DFT results

Formula  Symmetry  System  Functional  Remark  Theoretical minimum vertical band gap [eV]  expt.
WMoSe$_{4}$  Pmma  -  GW (G₀W₀@PBE)  -  1.419  WMoSe4 (alloy, P63/mmc): smallest direct gap = 1.56 eV (optical absorption at room temperature)
InGaBP$_{3}$  P3m1  -  HSE  -  0.884  -
ScAlB$_{2}$N$_{4}$  Pm  -1% [001] uniaxial strain  GGA-PBEsol  -  2.370  -
HZO  P$\bar{4}$m2  +0.8% (001) biaxial strain  PW91  -  4.248  -
PbIn$_{2}$ZrO$_{6}$  R32  -  r²SCAN  -  2.526  -
Zn$_{5}$S$_{3}$SeTe  R3m  -2.4% (0001) biaxial strain  LDA  doubtful: the gap is so narrow that the bands may be crossed or inverted  0.046  -
Ga$_{6}$AlP$_{2}$As$_{5}$  R3m  +1% [0001] uniaxial strain  GGA-PBEsol  -  0.697  -
Sn$_{2}$ZrTiO$_{6}$  P4mm  -  HSE  -  3.177  -
GaS  -  sheet, on the lattice of GaSe  rSCAN  -  1.986  -
GeSi$_{4}$  Cm  -  GFN1-xTB (tight binding)  -  0.807  -
InGaAlN$_{3}$  P3m1  +2.4% [0001] uniaxial strain  HSE06@PBE  -  1.728  -
Hg$_{2}$ZnTe$_{3}$  C2  (001) biaxial strain, ε$_{∥}$ = +2%, ε$_{⊥}$ = 0  GLLB-SC  -  1.460  -
wurtzite SiGe  P6$_{3}$mc  -  GGA-PBE  -  0.449  -
InGa$_{3}$Se$_{3}$S  P3m1  +1.6% (0001) biaxial strain  HSE06@PBE  -  1.013  -
Mg2CdZnO4  P4mm  +1.6% uniaxial strain along [110], other dimensions held  PBE0@PBE  -  4.251  -
Cs$_{2}$Pb$_{2}$Cl$_{3}$Br$_{3}$  Pmmm  +0.8% [010] uniaxial strain  GGA-PBEsol  -  1.411  unstrained CsPbBr1.5Cl1.5 (alloy, Pnma): band gap = 2.6 eV (diffuse reflectance)
ilmenite-type calcium stannate  -  -0.5% [0001] uniaxial strain  MS2  -  3.668  -
Sc$_{2}$Ge$_{2}$Te$_{5}$  P$\bar{3}$m1  -4.5% strain along the [1$\bar{1}$00] axis, no transverse cell relaxation  B3LYP  -  1.343  -
In$_{3}$AlP$_{3}$As  Aem2  +1% [010] uniaxial strain  HSE06@PBE  -  1.667  -
In$_{2}$SeS  P$\bar{3}$m1  -  HSE06@PBE  -  1.233  -
AlZr$_{2}$NbO$_{8}$  I$\bar{4}$  -  GGA-PBE  -  3.139  -
Ga$_{4}$Se$_{3}$S  P3m1  +2% strain along the [1$\bar{1}$00] axis, no transverse cell relaxation  HSE06@PBE  -  1.419  -
B$_{3}$NPAs  P3m1  -  HSEsol  -  1.109  -
Ge$_{3}$Si$_{3}$N$_{8}$  R3  -3.6% [0001] uniaxial strain  revTPSS  -  3.134  -